Simulation summary

[r2SCAN+rVV10] Ta2Se (space group #129): average volume per atom = 18.9 Å³/atom; vs expt.: volume = 18.67 Å³/atom (diffraction)